half-Heusler TiIrSb: theory against experiment

Direct gap
- calculated, evGW0 from r2SCAN: 2.25 eV
- calculated, SCAN: 1.93 eV
- calculated, WC: 1.72 eV
- calculated, MGGAC: 1.98 eV
- calculated, DD-RSH-CAM: 2.41 eV
- calculated, DFT-r2SCAN: 1.95 eV
- calculated, AK13: 1.86 eV
- calculated, mBJ: 1.88 eV
- calculated, GW (G0W0@PBE): 2.24 eV
- calculated, DFT-HSE06: 2.56 eV
- calculated, DFT (LDA): 1.70 eV
- calculated, optB86b-vdW: 1.71 eV
- calculated, v2-sregTM: 1.81 eV
- calculated, DFT-PBEsol: 1.73 eV
- lab: 2.4 eV (smallest direct gap, powder, diffuse reflectance)

Band gap
- calculated, DFT-PBEsol: 0.83 eV
- calculated, DFT (LDA): 0.80 eV
- calculated, SCAN: 1.11 eV
- calculated, DD-RSH-CAM with spin-orbit coupling: 1.46 eV
- calculated, r2SCAN+rVV10: 1.08 eV
- calculated, DFT-HSE06: 1.70 eV
- calculated, GW (G0W0@r2SCAN): 1.34 eV
- calculated, vdW-DF-cx: 0.85 eV
- calculated, GW (G0W0@PBE): 1.25 eV
- calculated, mBJ: 1.13 eV
- calculated, DFT-r2SCAN: 1.08 eV
- calculated, AK13: 1.04 eV
- calculated, TASK: 1.21 eV
- calculated, MGGAC: 1.13 eV
- lab: 2.4 eV (optical gap, diffuse reflectance)